SevenNet-l3i5 (machine-learned potential) run on monoclinic InGa3N2As2 (Pm) finished: formation energy from the elements = -0.1 eV atom⁻¹
LDA run on rhombohedral B6N5P (R32) (remark: doubtful: it includes the strain energy of another functional's geometry) finished: formation energy from the elements = -1.0 eV atom⁻¹
PBEsol run on cubic KLaHfBiO6 (F-43m) finished: formation energy from the elements = -2.4 eV atom⁻¹
WC run on monoclinic ZnY6SiN8 (Pm) finished: formation energy from the elements = -1.6 eV atom⁻¹
r2SCAN+SOC run on rhombohedral Y4AgHg2In (R-3m) (remark: doubtful: it includes the strain energy of another functional's geometry) finished: formation energy from the elements = -0.6 eV atom⁻¹
LDA run on orthorhombic BeGeF4 (Pnma) (remark: doubtful: it includes the strain energy of another functional's geometry) finished: formation energy from the elements = -2.8 eV atom⁻¹
PBE run on orthorhombic barium germanate (Amm2) finished: formation energy from the elements = -2.0 eV atom⁻¹
PBEsol run on trigonal Mg6S5Se (P3m1) finished: formation energy from the elements = -1.4 eV atom⁻¹
PBEsol run on orthorhombic Fe2IrNi3B6 (Amm2) finished: formation energy from the elements = -0.3 eV atom⁻¹
PET-OMat-S (machine-learned potential) run on trigonal Ti4Al2CN (P-3m1) finished: formation energy from the elements = -1.0 eV atom⁻¹
PBE run on trigonal TiMoN2 (P-3m1) finished: formation energy from the elements = -1.0 eV atom⁻¹
PBE run on monoclinic Ti2InCN2 (Cm) finished: formation energy from the elements = -0.6 eV atom⁻¹
PBE run on CaZrTa2O8 (C2) (remark: doubtful: it includes the strain energy of another functional's geometry) finished: formation energy from the elements = -3.1 eV atom⁻¹
PBEsol run on orthorhombic Cs2Ca2Cl5Br (Cmmm) finished: formation energy from the elements = -2.3 eV atom⁻¹
vdW-DF run on tetragonal PdCuAl4 (P4/mmm) (remark: doubtful: it includes the strain energy of another functional's geometry) finished: formation energy from the elements = -0.2 eV atom⁻¹
PBE run on TiMoN (R3m) finished: formation energy from the elements = -0.8 eV atom⁻¹
WC run on tetragonal NaLaHf2O6 (P4/mmm) (remark: doubtful: it includes the strain energy of another functional's geometry) finished: formation energy from the elements = -3.4 eV atom⁻¹
PET-OMat-S+D3(BJ) (machine-learned potential) run on trigonal InGa5As3P3 (P3m1) finished: formation energy from the elements = -0.3 eV atom⁻¹
revPBE run on AlMoN2 (P-3m1) finished: formation energy from the elements = -0.7 eV atom⁻¹
rVV10 run on hexagonal GST124 finished: formation energy from the elements = 0.0 eV atom⁻¹; vs measured: formation enthalpy = -79.14 kJ/mol (layered tetradymite-like, 298 K, silver-saturated, extrapolated from 455-505 K, EMF of galvanic cells)
LDA run on cubic PtCu (Pm-3m) finished: formation energy from the elements = -0.1 eV atom⁻¹
WC run on rhombohedral Ba2LaSbO6 (R-3) (remark: doubtful: it includes the strain energy of another functional's geometry) finished: formation energy from the elements = -2.7 eV atom⁻¹
PBE run on tetragonal Hf2ZrNbO8 (I-42m) (remark: doubtful: it includes the strain energy of another functional's geometry) finished: formation energy from the elements = -3.1 eV atom⁻¹
LDA run on CuInSb (I4mm) finished: formation energy from the elements = 0.2 eV atom⁻¹
PBE+U run on orthorhombic Eu5Bi2P2 (Cmce) finished: formation energy from the elements = -0.9 eV atom⁻¹
PBE+U run on monoclinic KFe2O3 (C2/m) finished: formation energy from the elements = -1.6 eV atom⁻¹
PBE run on orthorhombic NbWMoSi6 (Imm2) finished: formation energy from the elements = -0.4 eV atom⁻¹
PET-OMAD-S (machine-learned potential) run on rhombohedral Al2Ga3N3Sb2 (R3m) (remark: doubtful: it includes the strain energy of another functional's geometry) finished: formation energy from the elements = -0.2 eV atom⁻¹
MS2 run on cubic LiRuIn2 (Fm-3m) finished: formation energy from the elements = -0.2 eV atom⁻¹
PBE run on TiSn2S6, sheet finished: formation energy from the elements = -0.6 eV atom⁻¹
MACE-MPA-0 (machine-learned potential) run on beta-gallium(II) sulfide (P63/mmc) (remark: doubtful: it includes the strain energy of another functional's geometry) finished: formation energy from the elements = -0.6 eV atom⁻¹; vs measured: formation enthalpy = -210 kJ/mol (298 K)
PBEsol run on tetragonal SmLaSb2Te2 (P4mm) finished: formation energy from the elements = -1.2 eV atom⁻¹